When ScAlN2 (space group P3m1) (-2.4% biaxial strain in the (0001) plane) is calculated with HSE06+BSE, the 589 nm refractive index with excitonic contributions included is 2.505.
We ran CAM-B3LYP on Ca2Cd3Se4Te (space group Cm) (+2.25% uniaxial strain along [100]) and found that its theoretical band gap is 3.66 eV.
We ran DFT-r2SCAN on LiNSr (space group I4mm) and found that its reciprocal of the direction-averaged inverse hole effective mass is 0.778 m0.
We ran WC on ordered LiBa0.5Ca0.5As (space group P-3m1) and found that its theoretical band gap is 0.51 eV.
We ran DFT-PBEsol on InAlGa2Se6 (space group Cm) and found that its bulk modulus B_0 is 56 GPa.
When ordered LiInTe0.5Se1.5 (space group C2) is calculated with DFT (LDA), the theoretical min. direct gap is 1.314 eV.
We ran AK13 on ordered Ga0.75Al0.25P0.5Sb0.5 (space group Cmm2) and found that its average electron effective mass is 0.23 m0.
We ran DFT-PBEsol on AsNiV (space group P-62m) and found that its lowest zone-center optical phonon frequency (negative if imaginary) is 127.8 cm^-1, its phonon resistivity ρ_ph perpendicular to c at T = 300 K is 105.4 μΩ·cm, its phonon contribution to the c-axis resistivity at 300 K is 45.99 μΩ·cm, its EPC constant λ is 0.407 and its electron mean free path λ (300 K) is 2.223 nm.
We ran HISS on CuIO6Sr (space group P312) (+0.75% uniaxial strain along [1-100]) and found that its magnetic moment is 0.22 μB per atom.
When AuPtY2 (space group P4/mmm) (on the lattice of Ca2PtAu) is calculated with DFT-r2SCAN (remark: doubtful), the mean density of states in a window of roughly ±0.2 eV centred on E_F is 0.665 states/eV per atom and the ⟨v_F⟩ is 5.792 10⁵ m/s.
We ran r²SCAN+D3(BJ)-ATM on ORbTl (space group R3m) and found that its reciprocal of the direction-averaged inverse hole effective mass is 2.056 m0.
When Cd2MgS6Zn3 (space group P3m1) is calculated with r²SCAN+D3(BJ)-ATM, the reciprocal of the direction-averaged inverse hole effective mass is 0.618 m0.
Experiment gives unstrained GaN (zincblende, F-43m) a band gap of 3.3 eV (0 K, direct). When zinc-blende GaN (space group F-43m) (+1% biaxial strain in the (110) plane) is calculated with DFT-HSE06, the theoretical band gap is 2.83 eV.
We ran RPA@r²SCAN on CsAlF4 (space group P4/mmm) and found that its E_form is -3.63 eV atom⁻¹.
When Al5NbTi2 (space group Pmmm) is calculated with MACE-MPA-0 (machine-learned potential) (remark: without LO-TO splitting), the maximum zone-center phonon frequency (no LO-TO splitting) is 335 cm^-1.
We ran DFT-r2SCAN on S2Zr (space group Pbca) and found that its V/N is 20.1 Å³ per atom.
Experimentally, BaBi2Mn2 (ThCr2Si2-type, I4/mmm) at ambient pressure has an ordered moment of 3.83 μB (single crystal, for Mn, 4 K, single-crystal neutron diffraction). When BaBi2Mn2 (space group I4/mmm) (at 1 GPa) is calculated with DFT-PBEsol, the mean density of states in a window of roughly ±0.2 eV centred on E_F is 0.142 states/eV per atom and the maximum atom-resolved spin moment is 3.776 Bohr magnetons.
We ran DFT-PBEsol on ScRbO2 (space group R-3m) and found that its median optical transition energy E_med is 8.208 eV.
When As4BeCdGe2 (space group I-4) (+1% uniaxial strain along [001]) is calculated with DFT-HSE06, the V/N is 22.5 Å³ per atom.
We ran DFT-HSE06 on ScPtPdIn (space group F-43m) (-3.6% biaxial strain in the (111) plane, other dimensions held) and found that its mean density of states in a window of roughly ±0.2 eV centred on E_F is 0.359 states/eV per atom, its ⟨v_F⟩ is 8.498 10⁵ m/s, its elastic strain energy is 52.96 meV atom⁻¹ and its average in-plane stress (σ_xx + σ_yy)/2 (tensile > 0) is -14.87 GPa.
We ran DFT-PBEsol on Si3C2Ge (space group Cm) and found that its mean density of states in a window of roughly ±0.4 eV centred on E_F is 0.182 states/eV per atom and its highest Γ-point phonon frequency of the simulation cell is 879.0 cm^-1.
When Ag2HfI6 (space group R-3) is calculated with DD-r²SCANH, the theoretical band gap is 2.86 eV.
When Hf2Sc9Zr (space group Immm) (-1.5% uniaxial strain along [010]) is calculated with DFT-r2SCAN, the longest Hf–X distance (X = first-shell neighbor) is 3.275 Å and the mean ε_trans is 0.573 %.
We ran SevenNet-l3i5 (machine-learned potential) on HKRb2Te (space group P4/mmm) and found that its V/N is 36.0 Å³ per atom.
When N4Ti3 (space group Pnma) is calculated with DFT-HSE06, the E_form is -1.49 eV atom⁻¹.
We ran DFT-PBEsol on Bi2O6PbZr (space group R3) and found that its second-order elastic constant C13 is 58.40 GPa, its second-order elastic constant C33 is 71.46 GPa, its second-order elastic constant C44 is 24.27 GPa, its polycrystalline Poisson's ratio ν (Hill average) is 0.416, its polycrystalline P-wave velocity is 3.430 km s⁻¹ and its v_t (polycrystal) is 1.298 km s⁻¹.
We ran DFT-PBEsol on BrCa2H2I (space group P4mm) (remark: without LO-TO splitting) and found that its maximum zone-center phonon frequency (no LO-TO splitting) is 981 cm^-1.
When AgAu5Sn2 (space group I4/mmm) is calculated with SOGGA, the mean density of states in a window of roughly ±0.2 eV centred on E_F is 0.348 states/eV per atom.
We ran DFT-PBEsol on BaCaIr2Ge6 (space group Amm2) (at 3 GPa) and found that its V/N is 19.4 Å³ per atom.
We ran DFT-HSE06 on Cu5Ta (space group P4/mmm) and found that its V/N is 13.1 Å³ per atom.
When AgAlScZn (space group F-43m) is calculated with DFT-PBEsol, the mean density of states in a window of roughly ±0.2 eV centred on E_F is 0.305 states/eV per atom, the ⟨v_F⟩ is 7.863 10⁵ m/s, the VRH shear modulus G is 37.66 GPa, the modulus of elasticity (Hill average) is 100.5 GPa, the second-order elastic constant C11 is 124.1 GPa and the second-order elastic constant C12 is 88.84 GPa.
When ordered Ga0.8In0.2As (space group I-4m2) is calculated with DFT (LDA) (remark: doubtful: it includes the strain energy of another functional's geometry), the E_form is -0.27 eV atom⁻¹.